First-principles data

Crystal  Symmetry  System  Functional  Remark  Ionisation energy [eV]  observed
Mo2Se3Te  C2/m  sheet, 1 layer  HSE06+D3  doubtful  5.8  -
CmCl3  No. 176  (0001) facet, 6.2 Å thick film  DFT (PBEsol)  -  6.5  -
Cu2HfSe3  C2/m  (110) surface, 7.5 Å film  HSE06 hybrid DFT  -  5.9  -
AlB3N2P2  No. 8  2D slab, thickness of 2 layers  rev-vdW-DF2  doubtful  5.6  -
Ag2SnSe3  -  (010) slab, approximately 13 Å thick, {110} in cubic notation, with tellurium replacing the outermost selenium  HSE06 hybrid DFT  -  5.0  -
NaTaOCl4  No. 12  2D slab, thickness of 2 layers  DFT-LDA  doubtful: the cells may differ in a second way, such as a distortion that only some of them made, so their differences needn't come from the stated change  8.1  -
Ga4Se3S  No. 26  2D slab, 1 layer thick  HISS+SOC  doubtful  6.7  -
Ca3InN3  No. 63  (001) facet, 7.5 Å thick film  DFT (PBEsol)  -  3.6  -
HBiSe2O6  No. 36  2D slab, thickness of 2 layers  PBEsol+D3(BJ)  doubtful  5.7  -
AgCdInS3  No. 8  (010) facet, 4.1 Å thick film  DFT (PBEsol)  -  5.6  -
germanium ditelluride  -  (001) slab, thickness ~12 Å, S replacing the outermost Te atoms  BEEF-vdW  -  5.3  -
Tl2ReCl6  Fm-3m  (111) surface, 22.5 Å film  r2SCAN meta-GGA  not the ground state  6.2  -
antiferroelectric potassium cyanide  -  (001) facet, 21.1 Å thick film  HSE06 hybrid DFT  -  7.4  -
AcOH  No. 166  (10-10) facet, 6.0 Å thick film  HISS  -  4.6  -
Cs3IrH6  Fm-3m  (110) surface, 12.7 Å film  TM  -  3.0  -
MnGe4Se5  -  (100) slab, thickness ~9 Å, Pb replacing the outermost Ge atoms  r2SCAN meta-GGA  -  3.4  -
CuCdAlS3  No. 8  (010) facet, 7.6 Å thick film  r²SCAN+D3(BJ)-ATM  -  5.4  -
InGa4PAs4  Imm2  (010) surface, 8.1 Å film  HSE06 hybrid DFT  -  5.4  -
Sr2YSbO6  No. 14  (010) facet, 5.9 Å thick film  rev-vdW-DF2  -  5.1  -
magnesium telluride  No. 166  2D slab, thickness of 3 layers  rVV10  -  5.6  -
stannous selenide  No. 139  (110) facet, 12.1 Å thick film  HSE06 hybrid DFT  -  4.4  SnSe (orthorhombic (GeS-type, Pnma)): ionisation energy 4.92 eV ((100) face, XPS secondary cut-off)
potassium cuprate(III)  -  (100) slab, thickness: approx. 9 Å  HISS  -  5.7  -
KBiSe2  R3m  (11-20) surface, 6.3 Å film  HLE16  -  5.4  -
SrGeF6  Fm-3m  (110) surface, 8.9 Å film  WC  -  7.4  -